Q: What does MS-PBEl give for MoCl3 [Pm-3m, #221] (at 0.5 GPa)?
A: The volume is 27.4 Å3/atom.
In the lab, MoCl3 (C2/c) at ambient pressure shows a volume of 22.32 Å³/atom (diffraction).

Q: What does HSE give for Cs6TeSO8F2 [F-43m, #216] (-3% biaxial strain in the (111) plane) (remark: doubtful)?
A: The hole effective mass mh* harmonically averaged over directions is 3.425 mₑ.

Task: estimate the SOGGA result for ZnVO3 [C2/c] (spins ferromagnetic).
Answer: D(E) averaged from about 0.4 eV below to about 0.4 eV above EF 0.425 states/eV per atom, spin polarization around the Fermi energy 93.84 % and max. atomic spin moment ms 1.324 Bohr magnetons

Q: What does r²SCAN give for Mn3Co4Ga [P4/mmm] (remark: doubtful)?
A: The D(E) averaged from about 0.2 eV below to about 0.2 eV above EF is 0.848 states/eV per atom and the spin polarization around the Fermi energy is 42.88 %.